* orthorhombic TiSiGe (F222): GGA-PBEsol ΔE$_{f}$ -0.57 eV atom⁻¹
* MnFe5 (P-3m1): AM05 ΔE$_{f}$ 0.05 eV atom⁻¹
* cubic MgSc$_{3}$Ag$_{4}$ (Im$\bar{3}$m): revTPSS (remark: doubtful: it includes the strain energy of another functional's geometry) ΔE$_{f}$ -0.22 eV atom⁻¹
* monoclinic Ga$_{3}$Al$_{2}$As$_{3}$P$_{2}$ (Cm): LDA ΔE$_{f}$ -0.41 eV atom⁻¹
* tetragonal Y$_{2}$ScAlN$_{4}$ (I4/mmm): GGA-PBE ΔE$_{f}$ -1.37 eV atom⁻¹
* PtNiGeSi (P21/m): PET-OMat-S (machine-learned potential) ΔE$_{f}$ -0.47 eV atom⁻¹
* monoclinic Nb$_{4}$FeSe$_{8}$ (C2/m), 2D form, layer number N = 1: PET-OMat-S (machine-learned potential) (remark: doubtful: it includes the strain energy of another functional's geometry) ΔE$_{f}$ -0.76 eV atom⁻¹
* In6TeSe2S3 (Cm), sheet, 1 layer: MACE-MPA-0+D3(BJ) (machine-learned potential) ΔE$_{f}$ -0.44 eV atom⁻¹
* EuRh2As2 (I4/mmm): SevenNet-l3i5 (machine-learned potential) ΔE$_{f}$ -0.84 eV atom⁻¹
* tetragonal SrPbMgMoO$_{6}$ (I$\bar{4}$): r²SCAN+rVV10 ΔE$_{f}$ -2.50 eV atom⁻¹
* monoclinic BiSbSeTe$_{2}$ (C2/m), 2D form, layer number N = 1: LDA (remark: doubtful: it includes the strain energy of another functional's geometry) ΔE$_{f}$ -0.19 eV atom⁻¹
* orthorhombic Ga$_{2}$AlSbAs$_{2}$ (Imm2): GGA-PBEsol ΔE$_{f}$ -0.24 eV atom⁻¹
* MoReS4 (Cm): optB88-vdW ΔE$_{f}$ -0.78 eV atom⁻¹
* rhombohedral HfZrC$_{2}$ (R$\bar{3}$m): PET-MAD-S 1.6 (machine-learned potential) ΔE$_{f}$ -1.09 eV atom⁻¹
* orthorhombic SrCa$_{3}$Si$_{8}$ (C222): SCAN (remark: doubtful: it includes the strain energy of another functional's geometry) ΔE$_{f}$ -0.36 eV atom⁻¹
* Mg2Cd3HgTe6 (C2): r²SCAN ΔE$_{f}$ -0.66 eV atom⁻¹
* monoclinic NbMoS$_{4}$ (Cm): optB88-vdW (remark: doubtful: it includes the strain energy of another functional's geometry) ΔE$_{f}$ -1.12 eV atom⁻¹
* Si3Ge2C (Pm): PET-OMat-S (machine-learned potential) ΔE$_{f}$ 0.29 eV atom⁻¹
* In4Se3S (Pm-3m): LDA ΔE$_{f}$ -0.48 eV atom⁻¹
* monoclinic CdGeZn$_{2}$Sn$_{2}$O$_{8}$ (C2/m): optB88-vdW ΔE$_{f}$ -1.61 eV atom⁻¹
* Ge2BiSbTe5 (Cm): GGA-PBE (remark: doubtful: it includes the strain energy of another functional's geometry) ΔE$_{f}$ -0.07 eV atom⁻¹
* orthorhombic HfTa$_{2}$C$_{3}$ (Immm): PET-OMat-S (machine-learned potential) ΔE$_{f}$ -0.79 eV atom⁻¹
* monoclinic Sn$_{5}$Ge$_{11}$ (Pm): r²SCAN ΔE$_{f}$ 0.08 eV atom⁻¹
* monoclinic PdNiSi$_{2}$ (P2$_{1}$/m): LDA (remark: doubtful: it includes the strain energy of another functional's geometry) ΔE$_{f}$ -0.58 eV atom⁻¹
* cubic magnesium germanide: PW91 (remark: doubtful: it includes the strain energy of another functional's geometry) ΔE$_{f}$ -0.30 eV atom⁻¹ [measured: formation enthalpy -103 kJ/mol, or -0.355 eV/atom (least negative of the published measurements)]
* monoclinic BaZrAl$_{4}$Si$_{2}$Ge$_{2}$ (P2/m): MACE-MPA-0 (machine-learned potential) ΔE$_{f}$ -0.21 eV atom⁻¹
* OsSb2 (Pnnm): SevenNet-0 (machine-learned potential) ΔE$_{f}$ -0.03 eV atom⁻¹ [measured: formation enthalpy -22.2 kJ/mol, or -0.0767 eV/atom (powder, high-temperature direct synthesis calorimetry)]
* HfTe2 (P-3m1), sheet, 1 layer: optB88-vdW ΔE$_{f}$ -0.80 eV atom⁻¹
* K3AuGe4 (Pmmn): GGA-PBEsol ΔE$_{f}$ -0.26 eV atom⁻¹
* rhombohedral NaLiNb$_{2}$O$_{6}$ (R3): LDA ΔE$_{f}$ -2.90 eV atom⁻¹
* Ti2SnSiO8 (I-4m2): SevenNet-0+D3(BJ) (machine-learned potential) ΔE$_{f}$ -2.44 eV atom⁻¹
* monoclinic NaBiO$_{2}$ (C2/c): SevenNet-l3i5 (machine-learned potential) ΔE$_{f}$ -1.38 eV atom⁻¹